Calculated properties

A Te-for-Se substitution (TeSe) in yttrium gallium selenide (Y$_2$Ga$_2$Se) in #166 (1 of 7 replaced) was studied in HSE06, where its ΔE$_{sub}$ equals 0.91 eV.
SSeZr$_2$ in #7 was studied in PBEsol (remark: doubtful), where its optical constant n at 193 nm equals 2.421 and its extinction coefficient k at 193 nm equals 2.346.
Within r2SCAN+rVV10, intermetallic FePt$_5$Ni$_6$ in #71 is found to have an electronic density of states near the Fermi level (within about 0.4 eV) of 0.971 states/eV per atom, an electron spin polarization in an energy window around E$_F$ of -59.49 % and a maximum site-projected spin moment of 3.332 μ_B.
Within HSE06, intermetallic V$_2$Pt$_3$(110) in #139 (3.8 Å slab) (remark: doubtful) is found to have an electronic density of states near the Fermi level (within about 0.2 eV) of 0.936 states/eV per atom.
Within r2SCAN+D3(BJ), a S-for-Se substitution (SSe) in kesterite Cu$_2$Se$_4$SnZn (1 of 20 replaced) is found to have a calculated energy gap between occupied and unoccupied states of 0.144 eV.
Within r2SCAN, tantalum niobium vanadium nitride (TaNb$_2$VN$_4$) in #156 is found to have an electronic density of states near the Fermi level (within about 0.4 eV) of 0.131 states/eV per atom.
The (101) surface of Zr4CoGa in P4/mcc (8.3 Å film) was studied in r2SCAN, where its electronic density of states near the Fermi level (within about 0.2 eV) equals 1.159 states/eV per atom.
Cd$_9$SSe$_3$Te$_5$ in #157 (mid pair) was studied in PBEsol, where its calculated max. energy gap near E$_F$ equals 0.292 eV and its calculated energy gap between occupied and unoccupied states equals 0.292 eV.
intermetallic V$_3$CoNi$_2$ in #123 was studied in HISS, where its electronic density of states near the Fermi level (within about 0.2 eV) equals 0.557 states/eV per atom.
A S-for-Te substitution (STe) in TlSe-type GaInTe$_2$ in #140 (6.25% S doping) was studied in r2SCANh, where its calculated max. energy gap near E$_F$ equals 0.420 eV and its calculated energy gap between occupied and unoccupied states equals 0.420 eV.
Within HSE06, Cd$_3$S$_2$Te$_2$Zn(11$\bar{2}$0) in #156 (8.5 Å slab) is found to have an ionization potential (IP) of 6.10 eV.
Within r2SCAN, a neutral Mg vacancy (VMg) in intermetallic Mg$_2$MnRh$_3$ in #123 (24-atom supercell, referenced to the pure elements) is found to have a formation energy E$_f$ of 3.32 eV.
Within N12, Br substituting for Se in a sheet of CdPSe2S (1 in 12) (remark: doubtful: it includes the strain energy of another functional's geometry) is found to have a ΔE$_{sub}$ of 0.48 eV.
Within r2SCAN, a Ge-for-In substitution (GeIn) (next to 4 As) in AsIn$_2$P in #31 (1 of 16 replaced) (remark: doubtful: the moment doesn't fit the electron count, so bands are partly filled on this k-mesh) is found to have a net spin magnetisation per cell of 0.777 μ_B and a maximum site-projected spin moment of 0.081 μ_B.
A neutral S vacancy (VS) (next to 2 Ti and 1 Zr) in a sheet of zirconium titanium sulfide (Zr$_2$TiS$_6$) (27-atom supercell, referenced to the pure elements) was studied in PBEsol, where its formation energy E$_f$ equals 1.89 eV.
The (100) surface of Hf2TaNbGe2 in Immm (7.6 Å film) was studied in r2SCAN, where its specific surface energy equals 2.47 J m⁻².
Si substituting for Ga (site 3 of 3) in YCu6Ga6 in C2/m (1 in 12) was studied in SG4 (remark: doubtful: it includes the strain energy of another functional's geometry), where its ΔE$_{sub}$ equals 0.11 eV.
intermetallic AuZn in #198 was studied in PET-OMat-S (machine-learned potential), where its V/N equals 16.5 Å³/atom. Measurements on AuZn (Pm-3m) find a volume of 15.48 Å³/atom (diffraction).
Neutral O in an interstitial position (O$_\text{i}$) in intermetallic BaCaLa$_2$Rh in #123 (30-atom supercell, referenced to the pure elements) was studied in PBEsol, where its formation energy E$_f$ equals -5.30 eV.
intermetallic Fe$_4$Ni in #166 was studied in r2SCAN+rVV10 (remark: doubtful: it includes the strain energy of another functional's geometry), where its enthalpy of formation equals 0.06 eV atom⁻¹.
The (010) face of tungsten silicide (W$_2$Si) in #70 (6.3 Å slab) was studied in MACE-MPA-0 (machine-learned potential), where its specific surface energy equals 2.43 J m⁻².
Within MS1, an Ag-for-Mg substitution (AgMg) (14-fold site) in intermetallic BaMg$_6$Sn$_2$ in #123 (1 of 24 replaced) is found to have an electronic density of states near the Fermi level (within about 0.4 eV) of 0.338 states/eV per atom.
Within HSE06, a Li-for-In substitution (LiIn) in thortveitite-type In$_2$O$_7$Si$_2$ (1 of 6 replaced) (remark: doubtful: it includes the strain energy of another functional's geometry) is found to have a ΔE$_{sub}$ of 5.27 eV.
Ga$_2$GeO$_5$ in #15 was studied in r2SCAN, where its enthalpy of formation equals -1.94 eV atom⁻¹.
An Au-for-Zr substitution (AuZr) in reidite (O$_4$SiZr) (25% Au doping) was studied in r2SCAN0, where its calculated max. energy gap near E$_F$ equals 3.327 eV, its calculated energy gap between occupied and unoccupied states equals 2.298 eV, its net spin magnetisation per cell equals 1 μ_B and its maximum site-projected spin moment equals 0.421 μ_B. Measurements on undoped O4SiZr (amorphous) find a band gap of 6.0 eV.
intermetallic Ta$_2$Ru$_3$(110) in #139 (4.5 Å slab) was studied in rMS-RPBEl (remark: doubtful), where its electronic density of states near the Fermi level (within about 0.2 eV) equals 0.829 states/eV per atom.
Within SevenNet-0 (machine-learned potential), intermetallic WFe$_2$Al in #123 is found to have an enthalpy of formation of -0.21 eV atom⁻¹.
Within DSH, O$_2$Ti-II in #60 is found to have a calculated bandgap energy of 4.84 eV. Measurements on O2Ti (Pbcn) find an optical gap of 3.18 eV (nanostructure, roughly, taken as an indirect gap, at an unstated temperature, by EELS and diffuse reflectance, on a nanocrystalline powder).
Within rev-vdW-DF2, the (100) surface of BaGa2Si2 in Cmcm (8.5 Å film) is found to have an electronic density of states near the Fermi level (within about 0.2 eV) of 0.251 states/eV per atom.
A neutral O vacancy (next to 1 Sc and 1 Ta) in K3ScTa2O9 in P-3m1 (30-atom cell) was studied in optB88-vdW, where its electronic density of states near the Fermi level (within about 0.4 eV) equals 0.386 states/eV per atom.
Within HSE06, the (100) surface of BaSrMg2Bi4 in I4mm (9.3 Å film) is found to have an electron affinity of 3.69 eV.
A two-dimensional crystal of zirconium tin sulfide (ZrSnS$_4$) in #12 (number of layers: 1) was studied in HISS, where its ionization potential (IP) equals 7.68 eV.